DFT results

Task: estimate the LDA+SOC result for NaSb [P4/mmm, #123] (remark: doubtful).
Answer: average DOS within approximately ±0.2 eV of the Fermi level 0.317 states/eV per atom

Task: estimate the PBEsol result for AgNi [R-3m, #166] (+0.5% [0001] uniaxial strain).
Answer: lattice parameter a 2.686 Å, cell parameter along the c axis 13.02 Å, mass density 10.20 g/cc, ⟨dNN⟩ 2.667 Å, distance from nickel to the closest atom in its first coordination shell 2.667 Å and maximum distance from Ni to its first-shell neighbors 2.686 Å

Task: estimate the PBEsol result for Ni5Te8 [P-3m1, #164].
Answer: average DOS within approximately ±0.4 eV of the Fermi level 0.610 states/eV per atom

Q: What does MS2 give for zinc-blende ZnS (+1% biaxial strain parallel to (111))?
A: The calculated band gap Eg is 2.38 eV.
Experiment gives unstrained ZnS (zinc-blende, F-43m) a band gap of 3.67 eV (298 K, direct, optical absorption).

Task: estimate the PBEsol result for Mg5HgO6 [Cmmm].
Answer: E_form -2.26 eV atom⁻¹

Task: estimate the PBE result for Hg2CdTe3 [P3m1, #156].
Answer: incompressibility 34 GPa

Q: What does PET-OMat-S (machine-learned potential) give for AgPtZr2 [P4/mmm, #123]?
A: The second-order elastic constant C44 is 27.43 GPa and the Poisson's ratio (Voigt–Reuss–Hill average) is 0.439.

Q: What does MACE-MPA-0 (machine-learned potential) give for LaYAl2O6 [P-3m1]?
A: The volume per atom is 12.9 Å3/atom.

Q: What does PBEsol give for VNbO4 [I-4m2, #119] (under an applied pressure of 5 GPa) (remark: doubtful)?
A: The maximum site-projected spin moment is 1.262 μ_B.

Q: What does PBE give for CuAl2 [P-3m1, #164] (+1.5% biaxial strain parallel to (11-20))?
A: The volume per atom is 15.0 Å3/atom.
Experiment gives unstrained CuAl2 (I4/mcm) a volume of 14.96 Å³/atom (diffraction).

Q: What does MACE-MPA-0 (machine-learned potential) give for Cd4SSe3 [Cm, #8] (+1% [010] uniaxial strain)?
A: The volume per atom is 29.3 Å3/atom.

Task: estimate the PET-MAD-S 1.6 (machine-learned potential) result for B2 RuSi (-4.5% [001] uniaxial strain).
Answer: strain energy 33.15 meV atom⁻¹ and σ (uniaxial, tension positive) -19.64 GPa